Simulation summary

Fe2GeO5 (P-1)
functional: r2SCAN
net magnetic moment: 0.0 μB/atom

Sc5Pd3 (P63/mcm)
functional: r2SCAN
net magnetic moment: 0.0 μB/atom

SrPbLa8Si6O26 (P3)
functional: r2SCAN
net magnetic moment: 0.0 μB/atom

GeNbTe6 (Pm)
functional: r2SCAN+D4
net magnetic moment: 0.0 μB/atom

LiAgO (I4/mmm)
functional: r2SCAN+rVV10
net magnetic moment: 0.0 μB/atom

orthorhombic MnNiSi
functional: r2SCAN
net magnetic moment: 1.0 μB/atom
expt.: net moment 0.873 μB/atom

Zr2Zn3Al (Pmm2)
functional: r2SCAN+rVV10
net magnetic moment: 0.0 μB/atom

Lu3Co2Ga3 (Cmcm)
functional: r2SCAN+rVV10
net magnetic moment: 0.0 μB/atom

Fe3Al (Fm-3m)
functional: r2SCAN
net magnetic moment: 1.9 μB/atom
expt.: saturation moment per atom 1.3 μB

Mg2HgZn2Se5 (Cm)
functional: r2SCAN+rVV10
net magnetic moment: 0.0 μB/atom

Li2CdSb (Fm-3m)
functional: r2SCAN+rVV10
net magnetic moment: 0.0 μB/atom

Ga2Si2O7 (P21/c)
functional: r2SCAN
net magnetic moment: 0.0 μB/atom